Calculated properties

According to DFT-PBE, a neutral zirconium-site vacancy in ordered Zr0.25Ti0.75Si in Pm (32-site supercell) has an average outward breathing displacement of the defect's nearest neighbours of -0.119 Å and a maximum host-atom displacement Δr_max of 0.167 Å.
According to WC, a tin dopant on a gallium site in ScInGaAlS6 in R3 (site fraction 1/4) (remark: doubtful) has a net magnetic moment of the simulation cell (spin only) of 0.172 μB and a largest on-site spin moment of 0.025 μB.
According to PBE+D3(BJ), a sheet of β-GaS in P63/mmc (3 layers) has a cleavage energy of 0.3 J/m².
According to HSE06@PBE, a 2D slab of Sn2SiGeSe2S6 has an EA of 5.5 eV.
According to rev-vdW-DF2, a 2D slab of Si3C5 in Cm (2 ML) has a ⟨dNN⟩ of 1.591 Å, a height difference Δz between the highest and lowest atoms of 9.116 Å and an average interlayer spacing of 5.921 Å.
In experiments on bulk NaTaO3 (perovskite, Pnma), the band gap is 4.0 eV (powder, diffuse reflectance). According to DFT-PBEsol, the (001) facet of orthorhombic perovskite NaTaO3 in Pnma (film thickness 5.5 Å) has a calculated band gap of 3.5 eV.
According to DFT-PBE, the (11-20) surface of MgZnO2 in P3m1 (6.6 Å film) has an EA of 3.6 eV.
According to r2SCAN+D3(BJ)-ATM, ordered Ge0.5Si0.5P in Cm has a cell volume per atom of 21 Å3/atom.
According to DFT-PBE, PbCdSeTe in R3m (+3% biaxial strain in the (0001) plane, indexed on the ordered cell) has a calculated electronic gap between occupied and empty levels of 0.035 eV.
At the DFT-r2SCAN level, the (11-20) surface of TiCrC2 in R-3m (4.4 Å film) (remark: doubtful) shows an E_vac − EF of 4.3 eV.
At the DFT-PBEsol level, a neutral oxygen-site vacancy (site 3 of 4) in Sr3VMnO8 in R3m (26-atom host supercell, chemical potentials taken from the elemental phases) shows a formation energy E_f of 4.6 eV.
Experiment gives Y2O3 (Ia-3) an electron affinity of 1.84 eV. According to DFT-PBE, the (11-20) facet of hexagonal Y2O3 in P-3m1 (film thickness 11.0 Å) has an EA of 1.5 eV.
According to r2SCAN+rVV10, Co3Ni2Si10 in Immm has a calculated band gap of 0.0 eV.
At the DFT-PBE level, the (001) facet of MgSiO3 in C2/m (film thickness 22.2 Å) shows an EA of 3.3 eV.
According to DFT-PBEsol, Li3In2CoO6 in C2/m has an avg. distance from Co to its 6 NNs of 1.943 Å and an avg. distance from In to its 6 NNs of 2.187 Å.
According to r2SCAN+D3(BJ), a bromine dopant on a selenium site (site 3 of 3) in ordered TaS0.5Se1.5 in P3m1 (site fraction 1/12) has a substitutional energy of -0.6 eV.
At the DFT (LDA) level, a 2D slab of HfZrSe2Te2 in P2/m (number of layers: 1) (remark: doubtful) shows a near-Fermi-level density of states (DOS, window half-width ≈ 0.2 eV) of 0.203 states/eV per atom.
According to DFT-PBE, Ti substituting for V in SbVSe4 in P-6m2 (under +2% of biaxial strain in the (0001) plane (on the ordered crystal's own axes), 1 in 4) has a near-Fermi-level density of states (DOS, window half-width ≈ 0.4 eV) of 0.507 states/eV per atom, a DOS spin polarization near EF of 16.19 % and a largest on-site spin moment of 1.448 μB.
According to DFT-PBE, the (100) facet of La4N2Se3 in Pnnm (film thickness 7.2 Å) has a ⟨dNN⟩ of 2.566 Å, a height difference between the highest and lowest nuclei in the film of 9.000 Å and a separation of the closest pair of atoms of 2.283 Å.
At the DFT (LDA) level, FePtGa2 in P4/mmm shows an average electron speed at the Fermi level of 4.524 10⁵ m/s.
At the DFT-r2SCAN level, a 2D slab of Ge2Si in I4/mmm (2 ML) shows an E_vac − EF of 4.7 eV.
At the PET-OMat-S+D3(BJ) (machine-learned potential) level, a neutral S vacancy (site 1 of 4) in W3MoS8 in P-6m2 (48-atom cell, from the pure elements) shows a formation energy E_f of 3.6 eV.
According to DFT (LDA), the (010) facet of AgCu2Sn in P21/m (film thickness 6.5 Å) has a near-Fermi-level density of states (DOS, window half-width ≈ 0.2 eV) of 0.314 states/eV per atom.
At the DFT-r2SCAN level, the (010) facet of Pt2S2SeTe in Cm (film thickness 3.8 Å) (remark: doubtful: it includes the strain energy of another functional's geometry) shows a surface energy σ of 0.6 J/m².
According to r2SCAN+rVV10, a selenium dopant on a nitrogen site (site 2 of 4) in ordered Ta0.5Nb0.5N in Pmm2 (site fraction 1/12) has a near-Fermi-level density of states (DOS, window half-width ≈ 0.4 eV) of 0.107 states/eV per atom.
According to DFT-PBEsol, a (0001) surface slab of Fe3Sn (around 8 Å in thickness) has a near-Fermi-level density of states (DOS, window half-width ≈ 0.2 eV) of 0.747 states/eV per atom, a DOS spin polarization near EF of -29.54 % and a largest on-site spin moment of 2.368 μB.
According to PBE+D3(BJ), Si8C7Ge in Pm has a near-Fermi-level density of states (DOS, window half-width ≈ 0.4 eV) of 0.083 states/eV per atom.
According to vdW-DF-cx, thortveitite-type Y2Si2O7 (remark: doubtful: it includes the strain energy of another functional's geometry) has a ΔHf of -3.4 eV/atom.
According to SevenNet-l3i5 (machine-learned potential), CdInGaSe4 in I-4 has a ΔHf of -0.6 eV/atom.
According to r2SCAN+rVV10, the (110) facet of ordered Sn0.5Ge0.5 in F-43m (hydrogen-terminated film, 6.6 Å thick) has a calculated direct gap Eg,dir of 1.292 eV.
According to optB88-vdW, a 2D slab of HfZrS2Se2 in Cm (2 ML) (remark: doubtful) has an E_vac − E_VBM of 6.0 eV.
According to DFT (LDA), a neutral H vacancy (12-fold site) in La2H5 in I41/amd (28-atom cell, La-rich) (remark: doubtful: it includes the strain energy of another functional's geometry) has a formation energy E_f of -0.4 eV.